Calculated properties

With GGA-PBE, we obtain for MgZnSe2 (P3m1) a hole effective mass mh* harmonically averaged over directions of 0.346 mₑ, a Voigt–Reuss–Hill shear modulus of 19.64 GPa, a VRH Young's modulus of 52.11 GPa, an elastic stiffness constant C11 of 77.78 GPa and an elastic stiffness constant C12 of 38.76 GPa.
With GGA-PBEsol, we obtain for HfO₈TiZr₂ (No. 6) a mean atomic volume of 19.7 A^3/atom.
With HSEsol, we obtain for Mg2ZrTiS6 (R3) a calculated electronic band gap of 1.96 eV.
Calculations on rhombohedral AlLaO₃ ((11-20) plane strained biaxially by +3%, remaining dimensions unchanged) with GGA-PBEsol yield a static dielectric constant of 36.1. Measurements on unstrained AlLaO3 (perovskite, R-3c) find a static permittivity of 24 (300 K, length-dependent impedance measurement).
Calculations on BaCa₂F₆ (No. 164) (P3m1 ordering, 33% unlike pairs) with GGA-PBE (remark: doubtful: it includes the strain energy of another functional's geometry) yield a heat of formation of -3.83 eV atom⁻¹.
Calculations on MoO₆W (No. 4) (+1.6% equibiaxial strain in (001)) with GGA-PBEsol (remark: without LO-TO splitting) yield a highest optical phonon frequency at Γ of 1011 cm⁻¹.
Calculations on AgAl (No. 187) with PET-MAD-S 1.6 (machine-learned potential) yield a mean atomic volume of 16.5 A^3/atom. As measured, AgAl (R-3m) has a volume of 17.18 Å³/atom (diffraction).
With GGA-PBEsol, we obtain for GaAl2Sb3 (P3m1) (at 2 GPa) a wavenumber of the lowest-lying optical phonon at the Brillouin zone centre (negative if imaginary) of 41.41 cm⁻¹.
With PBE+D3(BJ), we obtain for CdFH₃Hg (No. 38) (remark: without LO-TO splitting) a highest optical phonon frequency at Γ of 1889 cm⁻¹.
Calculations on rutile GeO₂ (+3% equibiaxial strain in (001)) with PET-OMAD-S (machine-learned potential) yield a strain energy per atom of 16.75 meV atom⁻¹ and an average in-plane stress (σxx + σyy)/2 (tensile > 0) of 8.666 GPa.
Calculations on TaNbS5 (P2/m) with LDA (remark: doubtful: it includes the strain energy of another functional's geometry) yield a heat of formation of -0.71 eV atom⁻¹.
With MACE-MPA-0 (machine-learned potential), we obtain for Fe5Mn3 (Im-3m) a mean atomic volume of 11.2 A^3/atom.
With GGA-PBEsol, we obtain for Cs2CuSbF6 (P4/mmm) a heat of formation of -2.17 eV atom⁻¹.
With GGA-PBEsol, we obtain for GaInSb₂ (No. 156) (under uniaxial strain of -2.4% in the [11-20] direction) an average strain perpendicular to the loading direction of 0.614 %.
With MACE-MPA-0 (machine-learned potential), we obtain for O₂Si (No. 180) a total energy with respect to the P41212 structure of 12.19 meV atom⁻¹.
Calculations on LiO₂Sb (No. 166) with GGA-PBE yield a lattice parameter a of 3.371 angstrom, a c-axis length of 15.73 angstrom, a ρ_calc of 5.173 g/cm^3 and a ⟨dNN⟩ of 2.339 angstrom.